Simulation summary

RbHf3N4 (R-3m, No. 166) by r2SCAN meta-GGA -> density 10.26 g/cm^3, atomisation energy per atom 6.49 eV per atom, Fermi-level density of states 0.153 per eV per atom
CaHgSe2 (Pnnm, No. 58) by r2SCAN meta-GGA -> bulk elastic modulus 33 GPa
MoTeSe (P31c, No. 159) by HSE06 hybrid DFT -> theoretical direct band gap 1.42 eV
Na4W5S20 (P1, No. 1) by derived from HSE06, and from the study of doping limits (r2SCAN+rVV10, against HSE06's band edges) -> doping-limit window width 0.58 eV
CsSeS (P-1, No. 2) by r2SCAN+rVV10, from the elastic constants -> polycrystalline longitudinal sound velocity 2.29 km/s, v_t (polycrystal) 1.11 km/s, Debye temperature (T_D) derived from the elastic tensor 112 K
Ca4(CN2)N2 (P-1, No. 2) by HSE06 hybrid DFT -> formation energy -0.81 eV per atom
BaHg11 (I41/amd, No. 141), no spin by r2SCAN meta-GGA -> atomic volume 26.9 Å³ per atom
LiSb3O8 (P21/c, No. 14) by HSE06 hybrid DFT -> total magnetic moment per atom 0.00 Bohr magnetons per atom
Sc4Hf3ZrFe16(12-32) slab (R3m, No. 160) by r2SCAN meta-GGA -> E_surf 2.40 J/m²
LaBi6SbS12 (P21/m, No. 11) by r2SCAN+rVV10 -> shear modulus 18 GPa, elastic modulus (E) 46 GPa
KHf2V3O12 (R-3c, No. 167) by r2SCAN meta-GGA -> bulk elastic modulus 93 GPa
VBe2C2 (P-3m1, No. 164), interstitial H atom (H_i) by r2SCAN meta-GGA -> binding energy of a single interstitial H atom -1.54 eV, ΔV_rel(H_i) 3.9 Å³, change in total magnetic moment of the cell on adding one H atom 0.19 μB
Heusler Co2MnSb(210) slab by r2SCAN meta-GGA -> E_surf 1.81 J/m²
BeCrV2B2O12 (C2) by HSE06 hybrid DFT -> theoretical E_g 3.36 eV
CaYGaGeO6 (Pm, No. 6) by r2SCAN+rVV10 -> density 5.74 g/cm^3, E_hull (compound itself excluded from the hull) 47 meV/atom, atomisation energy per atom 5.89 eV per atom
Zr2RhPt7(010) slab (Cmmm, No. 65) by r2SCAN meta-GGA -> vacuum work function 4.93 eV
ZrNb4Si2Sb (I4/mcm), neutral Nb vacancy, Nb-rich by r2SCAN meta-GGA -> E_f 2.46 eV
Zn3Si5N8 (P1, No. 1) by HSE06 hybrid DFT -> theoretical E_g 2.25 eV
Ti2CrSi6 (C222) by r2SCAN meta-GGA -> total magnetic moment per atom 0.00 Bohr magnetons per atom
NiCu2Sn3 (R-3c, No. 167) by r2SCAN meta-GGA -> atomic volume 17.9 Å³ per atom
MnNiAl2 (P4/mmm, No. 123) by r2SCAN meta-GGA -> density 5.48 g/cm^3, E_hull (compound itself excluded from the hull) 9 meV/atom, atomisation energy per atom 4.26 eV per atom, Fermi-level density of states 0.46 per eV per atom
TaW8 (R-3, No. 148) by r2SCAN meta-GGA -> bulk elastic modulus 307 GPa
La12YSn2VO24 (R-3, No. 148) by r2SCAN meta-GGA -> formation energy -3.32 eV per atom
RbGaGe4Se10 (P-1, No. 2) by HSE06 hybrid DFT -> theoretical E_g 2.42 eV
CdZnSn2N4 (Pc, No. 7) by r2SCAN+rVV10 -> density 6.80 g/cm^3, E_hull (compound itself excluded from the hull) 45 meV/atom, atomisation energy per atom 3.68 eV per atom
double perovskite Sr2SmNbO6(10-1) slab by r2SCAN meta-GGA (remark: 4f levels left out) -> IP 5.56 eV
WFeSi(012) slab (Pnma, No. 62) by r2SCAN meta-GGA -> E_surf 2.28 J/m²
BaHgSe2 (Pca21, No. 29) by DD-r2SCANH with spin-orbit coupling -> theoretical E_g 3.00 eV; vs experimental value: BaHgSe2 (Pmc21): band gap 1.56 eV (optical diffuse reflectance spectroscopy)
tin(IV) sulfide (Fd-3m, No. 227) by a fit to the RPA's screening (on r2SCAN's bands) -> inverse screening length 1.27 Å⁻¹
Cs18Ti4O17 (P21/c, No. 14) by r2SCAN meta-GGA -> bulk elastic modulus 25 GPa
Ta5Mo2C8 (I4/mmm) by r2SCAN meta-GGA -> shear modulus 205 GPa, elastic modulus (E) 500 GPa
KLi2VTe4 (I-42m) by r2SCAN+rVV10 -> density 4.00 g/cm^3, E_hull (compound itself excluded from the hull) 173 meV/atom, atomisation energy per atom 3.12 eV per atom